Simulation summary

- WReSe3Te [#44]: GGA-PBE theoretical band gap 0.00 eV
- rubidium niobate [#38], fixed KNbO3 cell: HSE06 hybrid DFT theoretical band gap 3.23 eV
- SnGe2C [#160]: GGA-PBEsol theoretical band gap 0.00 eV
- MgGdIr4 [F-43m], on the lattice of MgGdNi4: GGA-PBEsol theoretical band gap 0.00 eV
- ordered Hf0.75Zr0.25O2 [#65]: r2SCAN meta-GGA theoretical band gap 3.99 eV
- tungsten triselenide [#113]: HSE06 hybrid DFT theoretical band gap 0.70 eV
- Y2ScIn3N6 [C2]: GGA-PBEsol theoretical band gap 1.37 eV
- YGaO3 [R32]: r2SCAN meta-GGA theoretical band gap 3.89 eV
- wurtzite CdS [P63mc], -1% biaxial strain in the (0001) plane: HSE06@PBE theoretical band gap 2.10 eV; vs observed: unstrained CdS (P63mc): band gap = 2.42 eV (bulk)
- ordered Ge0.875Sn0.125 [#38]: PBEsol+D3(BJ) theoretical band gap 0.00 eV; vs observed: Ge0.875Sn0.125 (alloy, Fd-3m): band gap = 0.49 eV (film, 4 K, photoluminescence peak)
- hafnium vanadium silicide HfV3Si8 [#38]: GGA-PBEsol theoretical band gap 0.00 eV
- MgZn3S2Se2 [P3m1], at 4 GPa: GW (G0W0 from PBE) theoretical band gap 3.17 eV
- MnPtCo2 intermetallic [#99]: DFT-LDA theoretical band gap 0.00 eV
- lead zirconate titanate 50/50 [#123]: LAK theoretical band gap 2.19 eV
- Mg2SnGeO6 [R3]: HSE06@PBE theoretical band gap 5.15 eV
- LiCuAsCl [#59], fixed LiAgAsCl cell: PBE+D4 theoretical band gap 0.00 eV
- boron nitride [#187], -1% (0001) biaxial strain: HSE06 hybrid DFT theoretical band gap 5.76 eV; vs observed: unstrained BN (P-6m2): optical gap = 6.04 eV (deep-UV cryogenic micro-photoluminescence of the exciton)
- potassium bismuth hafnium oxide KBiHf2O6 [#38]: HSE06 hybrid DFT theoretical band gap 5.11 eV
- CsSnI2Br [P4/mmm]: revPBE theoretical band gap 0.66 eV; vs observed: CsSnI2Br (phase not stated): optical gap = 1.37 eV (Tauc plot)
- RhCuAl2 intermetallic [#10], fixed NiCuAl2 cell: GGA-PBEsol theoretical band gap 0.00 eV
- TiNiGeSi [Pm], +1.6% biaxial strain in the (001) plane: GGA-PBE theoretical band gap 0.00 eV
- calcium carbodiimide [#166], +4.5% shear deformation between [0001] and [1-100]: GW (G0W0 from PBE) theoretical band gap 5.43 eV
- Mg2SnSiO6 [#9]: GGA-PBEsol theoretical band gap 2.16 eV
- ordered Ga0.5Al0.5N [#156], +1% (0001) biaxial strain: SCAN theoretical band gap 2.93 eV